Simulation summary

Formula & Space group & Case & Method & Volume [Å³/atom] & measured \\
\hline
CsGaTe$_2$ & No. 84 & - & DFT (LDA) & 47 & CsGaTe2 (C2/c): volume 38.40 Å³/atom (diffraction) \\
TaSi & No. 62 & [001] axis strained uniaxially by +1% & DFT-r2SCAN & 15 & - \\
Mg$_4$PdAl & No. 97 & - & rMS-RPBEl & 20 & - \\
Mg$_4$SnSe$_2$Te$_3$ & No. 160 & (0001)-plane biaxial strain: +2% & DFT-PBEsol & 25 & - \\
MgIn$_2$Hf$_3$Ir$_6$ & No. 71 & - & DFT-PBEsol & 16 & - \\
RuGa$_2$ & No. 70 & (100)-plane biaxial strain: +1% & PET-OMAD-S (machine-learned potential) & 14 & - \\
Sr$_2$Mg$_2$ZnAg$_3$Si$_4$ & No. 8 & - & PET-MAD-S 1.6 (machine-learned potential) & 21 & - \\
Sr$_2$Zn$_2$In$_2$GaSn$_3$ & No. 5 & - & DFT-r2SCAN & 26 & - \\
ordered Li$_{0.5}$Na$_{0.5}$Cl & No. 122 & - & DFT-r2SCAN & 24 & - \\
ZrTa$_3$Si$_4$Te$_4$ & No. 107 & (001)-plane biaxial strain: -1.2% & rVV10 & 22 & - \\
Li$_2$AlBSe$_4$ & No. 82 & - & PET-OMAD-S (machine-learned potential) & 20 & - \\
LaZrAs & No. 129 & - & optB88-vdW & 25 & - \\
In$_5$GaAs$_6$ & No. 157 & - & DFT-PBEsol & 27 & - \\
CuHg$_2$BS$_4$ & No. 82 & [100] axis strained uniaxially by +1.5% & DFT-r2SCAN & 19 & - \\
SnPtS2Se2 & P-3m1 & -1% biaxial strain in the (0001) plane & rev-vdW-DF2 & 22 & - \\
AlNbO$_4$ & No. 119 & (001)-plane biaxial strain: -2% & DFT-PBEsol & 11 & - \\